First-principles data

Pd2YMg2 in No. 139, on the lattice of Mg2YNi2
functional: HISS
average DOS within approximately ±0.2 eV of the Fermi level: 0.404 states/eV per atom

CaHfPt2 in P4/mmm
functional: HSE06
average DOS within approximately ±0.2 eV of the Fermi level: 0.432 states/eV per atom
average Fermi velocity: 6.426 10⁵ m/s

CuHfSi2 in No. 129, -1.2% biaxial strain in the (001) plane
functional: LDA
average DOS within approximately ±0.2 eV of the Fermi level: 0.371 states/eV per atom

Pd6YSb in No. 123
functional: HSE06
average DOS within approximately ±0.2 eV of the Fermi level: 0.366 states/eV per atom

LuCo2B2 in Fddd
functional: HSE12s
average DOS within approximately ±0.2 eV of the Fermi level: 0.283 states/eV per atom

NiAuCaGe2 in No. 119
functional: r²SCAN+rVV10
average DOS within approximately ±0.2 eV of the Fermi level: 0.525 states/eV per atom

SnPdEr in No. 189
functional: PBEsol
average DOS within approximately ±0.2 eV of the Fermi level: 2.567 states/eV per atom
spin polarization around the Fermi energy: -82.56 %
maximum site-projected spin moment: 2.562 μ_B
measured: SnPdEr (Pnma): ordered moment 9 μB (for Er, at 1.5 K)

AlCu2Ir in No. 139
functional: r2SCAN
average DOS within approximately ±0.2 eV of the Fermi level: 0.477 states/eV per atom
average Fermi velocity: 5.546 10⁵ m/s
Drude ħω_p (rms average over x, y and z): 5.960 eV
free-carrier plasma energy in the ab plane: 5.739 eV
c-axis unscreened plasma energy: 6.381 eV
(ρλ)_avg over directions: 8.847 10⁻¹⁶ Ω m²